DFT results

Q: What does HSE06 give for the neutral V<sub>Br</sub> defect (site 1 of 4) in orthorhombic Br5 P1 in Pbcm (48-atom cell)?
A: The theoretical largest eigenvalue gap in the neighborhood of the Fermi level is 1.729 eV, the theoretical energy gap between occupied and unoccupied states is 0.957 eV, the cell spin magnetic moment is 1 μB and the largest on-site spin moment is 0.217 μB.

Task: estimate the PBEsol result for Ge substituting for O (2-fold site) in palmierite-type Ba3Nb2O8 in R-3m (1 in 32) (remark: doubtful).
Answer: theoretical largest eigenvalue gap in the neighborhood of the Fermi level 1.694 eV

Task: estimate the HSE06 result for Br substituting for I in a sheet of AcPtI (12.5% Br).
Answer: theoretical largest eigenvalue gap in the neighborhood of the Fermi level 0.936 eV and theoretical energy gap between occupied and unoccupied states 0.936 eV

Q: What does HSE06 give for the I<sub>Te</sub> defect in tetragonal Cd1 Te1 in P4<sub>2</sub>/mnm (1 in 16)?
A: The theoretical largest eigenvalue gap in the neighborhood of the Fermi level is 1.537 eV and the theoretical energy gap between occupied and unoccupied states is 0.000 eV.
In the lab, undoped Cd1 Te1 (zinc blende, F-43m) shows a band gap of 1.5 eV.

Task: estimate the LDA result for rhombohedral ordered GaP<sub>0.375</sub>As<sub>0.625</sub> in R3m.
Answer: theoretical largest eigenvalue gap in the neighborhood of the Fermi level 0.690 eV and theoretical energy gap between occupied and unoccupied states 0.690 eV

Task: estimate the PBEsol+U result for the neutral Cl<sub>i</sub> defect in monoclinic Cl2 H4 O2 V1 in C2/m (45-atom cell) (remark: not the ground state).
Answer: theoretical largest eigenvalue gap in the neighborhood of the Fermi level 2.075 eV

Q: What does TASK give for the Sb<sub>Ge</sub> defect (next to 3 Si and 1 Sn) in monoclinic Ge6 Si5 Sn1 in P2 (1 in 12)?
A: The theoretical largest eigenvalue gap in the neighborhood of the Fermi level is 0.891 eV and the theoretical energy gap between occupied and unoccupied states is 0.000 eV.

Task: estimate the HSE06 result for a neutral V-on-Li antisite (next to 4 Li, 4 N and 2 V) in Li7VN4 in P42/nmc (48-atom cell) (remark: doubtful).
Answer: theoretical largest eigenvalue gap in the neighborhood of the Fermi level 2.031 eV

Task: estimate the HSE06 result for the Ta<sub>Sn</sub> defect in stannite Ag<sub>2</sub>ZnSnS<sub>4</sub> (1 in 4) (remark: doubtful: the moment doesn't fit the electron count, so bands are partly filled on this k-mesh).
Answer: theoretical largest eigenvalue gap in the neighborhood of the Fermi level 1.032 eV, theoretical energy gap between occupied and unoccupied states 0.000 eV, cell spin magnetic moment 0.750 μB and largest on-site spin moment 0.496 μB

Task: estimate the PBEsol+SOC result for the Cd<sub>Zn</sub> defect (site 2 of 4) in tetragonal ordered ZnS<sub>0.875</sub>Se<sub>0.125</sub> in P-4m2 (12.5% Cd).
Answer: theoretical largest eigenvalue gap in the neighborhood of the Fermi level 1.467 eV and theoretical energy gap between occupied and unoccupied states 1.467 eV

Task: estimate the r²SCAN+rVV10 result for the Se<sub>Cl</sub> defect in trigonal Ba1 Cl6 In1 Li1 in P312 (5.56% Se).
Answer: theoretical largest eigenvalue gap in the neighborhood of the Fermi level 1.692 eV and theoretical energy gap between occupied and unoccupied states 1.234 eV

Q: What does rev-vdW-DF2 give for the Y<sub>Sn</sub> defect in cubic BaSnO<sub>3</sub> in Pm-3m (1 in 8)?
A: The theoretical largest eigenvalue gap in the neighborhood of the Fermi level is 1.921 eV and the theoretical energy gap between occupied and unoccupied states is 0.000 eV.
Experiment gives undoped BaSnO3 (cubic perovskite, Pm-3m) a band gap of 2.95 eV (single crystal, optical transmission).